{"formula": "aluminum arsenide", "xc": "PET-OMAD-S (machine-learned potential)", "volume [Å³ per atom]": 23, "observed": "volume 22.67 Å³/atom (diffraction)"}
{"formula": "γ-CuI", "sg": "F-43m", "xc": "WC", "volume [Å³ per atom]": 26, "observed": "volume 29.08 Å³/atom (diffraction)"}
{"formula": "CuAgI2", "sg": "No. 115", "xc": "PBEsol", "volume [Å³ per atom]": 30}
{"formula": "Sn3Si", "sg": "No. 42", "xc": "GFN1-xTB (tight binding)", "volume [Å³ per atom]": 32}
{"formula": "rock-salt yttrium arsenide", "sg": "No. 225", "xc": "PBE", "volume [Å³ per atom]": 25, "observed": "volume 24.21 Å³/atom (diffraction)"}
{"formula": "Zn4SO3", "sg": "No. 156", "xc": "MACE-MPA-0 (machine-learned potential)", "volume [Å³ per atom]": 14}
{"formula": "Ge", "sg": "Cmcm", "xc": "PET-OMAD-S (machine-learned potential)", "volume [Å³ per atom]": 25, "observed": "Ge (Fd-3m): volume 22.63 Å³/atom (298 K, diffraction)"}
{"formula": "Al2Ru", "sg": "Fm-3m", "xc": "LDA", "volume [Å³ per atom]": 16}
{"formula": "germanium dioxide", "sg": "No. 181", "xc": "r2SCAN", "volume [Å³ per atom]": 16, "observed": "GeO2 (P42/mnm): volume 9.22 Å³/atom (diffraction)"}
{"formula": "SiC", "sg": "P63/mmc", "xc": "PBEsol", "volume [Å³ per atom]": 8, "observed": "SiC (R3m): volume 10.36 Å³/atom (diffraction)"}
{"formula": "CdZnSe2", "sg": "R3m", "xc": "Stillinger-Weber (force field)", "volume [Å³ per atom]": 25}
{"formula": "B1 strontium sulfide", "xc": "PBE", "volume [Å³ per atom]": 28, "observed": "volume 27.26 Å³/atom (diffraction)"}